Simulation summary

Fe6O [P-31m] by PBEsol => average volume per atom 10.6 Å³/atom
calcium cadmium platinum germanide (Ca₂CdPt₄Ge₃) [P-4m2] by MACE-MPA-0 (machine-learned potential) => average volume per atom 19.8 Å³/atom
ScIn₂SiS₂ [C2/c] by BEEF-vdW => average volume per atom 23.1 Å³/atom
intermetallic IrMn [P4/mmm] by MACE-MPA-0 (machine-learned potential) => average volume per atom 13.7 Å³/atom; vs experimental value: volume = 13.53 Å³/atom (diffraction)